DFT-PBEsol gives ordered AuAl0.5Ga0.5S2 in I-4 a volume of 21 Å^3/atom.
DFT-r2SCAN gives CuBi2CrO6 in C2/m a lowest zone-center optical phonon frequency (negative if imaginary) of -58.24 1/cm.
r²SCAN+D3(BJ) gives SbS2 in C2/m (+1% biaxial strain in the (001) plane, other dimensions held) (remark: doubtful: the cell may not be fully relaxed; without LO-TO splitting) an ω_max(Γ) of 482 1/cm.
PBEsol+DMFT predicts that Zr2TiV3O2 in Imm2 has a maximum long-time d-shell magnetic moment in the paramagnetic phase of 0.457 μB, a largest instantaneous d-shell magnetic moment of 1.940 μB and a quasi-particle mass in units of the bare band mass of 1.370.
r²SCAN+rVV10 gives WPt2Se4Te2 in C2/m a calculated electronic band gap of 0.0 eV.
DD-r²SCANH+SOC predicts that Cs4TlBr5 in I4 (-0.5% biaxial strain in the (001) plane) has a calculated min. direct gap of 6.049 eV.
PET-OMAD-S (machine-learned potential) predicts that Al5P2As3 in Cm has a bulk modulus of 74 GPa.
DFT-HSE06 predicts that CdZnSi2P4 in I-4 has a calculated electronic band gap of 2.1 eV.
DFT-r2SCAN predicts that Ti3Cu4 in I4/mmm (+1% uniaxial strain along [001]) has a density of states N(E) averaged over approximately EF ± 0.2 eV of 0.404 states/eV per atom, a spin polarization P close to the Fermi level of -4.62 %, a largest local magnetic moment (spin contribution) of 0.402 μB, a strain energy per atom of 0.633 meV atom⁻¹ and a tension-positive uniaxial stress of 1.356 GPa. As measured, unstrained Ti3Cu4 (I4/mmm) has an ordered moment of 0.17 μB (single crystal, for Ti, 5 K, single-crystal neutron diffraction).
WC gives LaPt2Zn3 in P6/mmm a density of states N(E) averaged over approximately EF ± 0.2 eV of 0.453 states/eV per atom.
rigid-ion Morse (force field) predicts that Ca2TiSnO6 in Fm-3m has a shear modulus (VRH average) of 95.76 GPa, a Hill Young's modulus EH of 241.4 GPa, an elastic constant C11 of 296.1 GPa, an elastic constant C12 of 104.1 GPa, an elastic constant C44 of 95.57 GPa and a highest Gamma-point phonon wavenumber of the calculated cell of 946.0 1/cm.
HSE12 gives TaCoNiCu in Pmmm (remark: doubtful: a missing or small moment may come from starting with too little spin, or none) a volume of 12 Å^3/atom.
DFT-PBEsol gives BeZn3Se4 in Pm a calculated electronic band gap of 1.8 eV.
DD-PBE0 predicts that B1 SrTe has a calculated electronic band gap of 2.6 eV. As measured, it has a smallest direct gap of 3.6 eV (optical spectroscopy).
r²SCAN+D3(BJ) predicts that Sc4SSeTe4 in Pm has a formation enthalpy of -1.6 eV/atom.
r²SCAN+D3(BJ) gives 3R-NbSe2 (-1% uniaxial strain along [11-20]) a lowest zone-center optical phonon frequency (negative if imaginary) of 134.7 1/cm.